compound	symmetry	system	observed	method	remark	result
Al12 Mo1	Im-3, #204	neutral Mo-on-Al antisite, periodic cell with 26 atoms	-	PBEsol	-	DOS near E_F (about ±0.4 eV) 0.398 states/eV per atom
Ge3 S8 Si1	C2, #5	neutral S vacancy (site 1 of 4), vs. pure elements, 24 atoms/cell	-	optB86b-vdW	doubtful: it includes the strain energy of another functional's geometry	E_form 1.63 eV
LiNbO3-type LiTaO₃	-	Pd incorporated on the Li sublattice, 1 out of 8	undoped LiTaO3 (R3c): band gap 4.7 eV	rev-vdW-DF2	-	computed max. energy gap near E_F 1.183 eV; computed highest occupied to lowest unoccupied eigenvalue gap 0.000 eV
Ba	Im-3m	-	volume 63.44 Å³/atom (300 K, diffraction)	PBE+D4	-	V/N 62.9 Å³/atom
B2 RuAl	Pm-3m, #221	neutral Al vacancy, ruthenium-rich, 32 atoms/cell	-	PET-OMat-S (machine-learned potential)	-	E_form 2.82 eV
diopside (CaMgSi₂O₆)	C2/c, #15	-	-	PW91	-	computed electronic band gap 5.53 eV
K1 Li1 Te1	P4/nmm, #129	As incorporated on the Te sublattice, -1% biaxial strain in the (001) plane, 1/8 doping	-	PBE	-	total spin moment per cell 1 μB; largest on-site spin moment 0.220 μB
Be3 S2 Se2 Zn1	R3m, #160	(11-20) surface, film thickness 9.0 Å	-	HSE06	-	electron affinity 3.39 eV
cubic GaN	-	(110) surface, film thickness 8.0 Å	bulk GaN (zincblende, F-43m): band gap 3.3 eV (0 K, direct)	PBE0@PBE	-	computed E_g (direct) 3.333 eV
Cu2 Na2 O6 Te1	C2/m, #12	vanadium incorporated on the Te sublattice, 1 out of 4	-	PBEsol	-	total spin moment per cell 1 μB; largest on-site spin moment 0.541 μB
C2 Ti1 V1	R-3m, #166	(10-10) surface, film thickness 4.3 Å	-	PBE	-	electron work function 4.27 eV
Pd1 Pt1 Si2	Pmc2₁, #26	-	-	PBE	-	DOS near E_F (about ±0.2 eV) 0.249 states/eV per atom
Hg1 Li3	Fm-3m, #225	(110) surface, film thickness 6.9 Å	-	PBE	-	surface energy 0.61 J m⁻²
O1 Pb2 S1	-	isolated sheet	-	HSEsol	-	ionization potential 4.80 eV
HfO2	Pca21	(100) surface, 5.2 Å film	-	PBEsol	doubtful: a label or description may not fit the structure that was computed	ionization potential 7.44 eV
Fe1 I2	P-3m1, #164	-	ordered moment 3.7 μB (for Fe)	rev-vdW-DF2	-	DOS near E_F (about ±0.4 eV) 1.061 states/eV per atom; spin polarisation near the Fermi level -80.31 %; largest on-site spin moment 3.360 μB
Cl6 Fe1 Sc1	R3, #146	-	-	rev-vdW-DF2	-	largest on-site spin moment 3.826 μB
wurtzite MgTe	P63mc	(11-20) surface, 11.4 Å film	-	PBEsol	-	ionization potential 5.89 eV
laitakarite (Bi₄Se₃)	-	neutral Bi vacancy (next to 3 Bi and 3 Se), selenium-rich, 28 atoms/cell	-	LDA	-	E_form 1.16 eV
Zn2Sn3O8	P63mc	-	-	HSEsol	-	computed max. energy gap near E_F 3.058 eV; computed highest occupied to lowest unoccupied eigenvalue gap 3.058 eV
Cd1 Te2 Zn1	P-4m2, #115	In incorporated on the Zn sublattice, 12.5% In doping, -2% biaxial strain in the (001) plane	-	PBEsol+D3	doubtful	total spin moment per cell 0.000 μB; largest on-site spin moment 0.000 μB
Si4 Ti1 Zr1	Amm2, #38	neutral Si vacancy (site 1 of 4), vs. pure elements, 30 atoms/cell	-	revPBE	doubtful: it includes the strain energy of another functional's geometry	E_form 0.92 eV
Bi1 In1	P4/nmm, #129	(001) surface, film thickness 14.6 Å	-	PBEsol	-	mean nearest-neighbor separation 3.067 Å; film thickness (nucleus to nucleus) 13.38 Å; shortest interatomic contact 3.027 Å
Nb1 S2	I4₁/amd, #141	(001) surface, film thickness 9.5 Å	-	PET-MAD-S 1.6 (machine-learned potential)	-	surface energy 0.68 J m⁻²